Simulation summary

Zn2Sb (space group P63/mmc), on the lattice of Au2Sb by LDA -> density of states within about 0.2 eV of the Fermi level 0.420 states/eV per atom
TbSH (space group P4/nmm) by PBEsol+U -> net moment 1.97 μB per atom
MgGeS$_2$ (space group R$\bar{3}$m) by PET-OMat-S (machine-learned potential) -> lowest optical phonon at the zone centre (negative if imaginary) 59.03 cm⁻¹
CuGa$_4$AlTe$_8$ (space group P$\bar{4}$2m) by HSEsol -> volume 29.3 Å³ per atom
AuCN (space group R3m) by LDA (remark: doubtful: it relaxed to a cell whose proportions differ from the given one's by over 8%) -> volume 15.9 Å³ per atom
ordered Hf$_{0.5}$Ti$_{0.5}$N (space group P$\bar{3}$m1) by PBEsol -> resistivity at 300 K 17.5 μΩ cm
LaLuV$_2$O$_8$ (space group I$\bar{4}$m2) by PBEsol -> volume 13.8 Å³ per atom
Sc$_6$Ga$_2$N (space group Fm$\bar{3}$m), +0.5% biaxial strain in the (001) plane by HSE06 -> theoretical band gap 0.00 eV
Au2WS4 (space group I-42m) by rVV10 -> hole mass (harmonic mean over directions) 0.635 m_e, shear modulus (Hill average) 18.08 GPa, Young's modulus (Hill average) 45.60 GPa, elastic constant C11 100.7 GPa, elastic constant C12 20.27 GPa
CaLaAl$_2$Si$_2$ (space group P$\bar{3}$m1) by TM -> energy of formation -0.53 eV per atom
NbIr (space group P2/m) by r²SCAN -> volume 15.9 Å³ per atom [expt.: NbIr (P4/mmm): volume 15.67 Å³/atom (diffraction)]
Ge$_4$Sn$_2$SiC (space group Pm) by MS-B86bl (remark: doubtful: it includes the strain energy of another functional's geometry) -> energy of formation 0.42 eV per atom
ordered RbCl$_{0.25}$Br$_{0.75}$ (space group Pm$\bar{3}$m), -1.2% uniaxial strain along [110] by PBEsol+D3(BJ) -> volume 36.9 Å³ per atom
BaMg$_4$Ga$_2$Sn (space group P4/mmm) by vdW-DF3-opt1 -> theoretical band gap 0.00 eV
Mn$_3$CdN (space group Pm$\bar{3}$m) by PBEsol (remark: not the ground state) -> energy of formation -0.13 eV per atom
Mo$_2$RhCo (space group Pmmm), +3.6% uniaxial strain along [001] by SCAN+rVV10 -> density of states within about 0.2 eV of the Fermi level 0.571 states/eV per atom, mean Fermi velocity 4.825 10⁵ m/s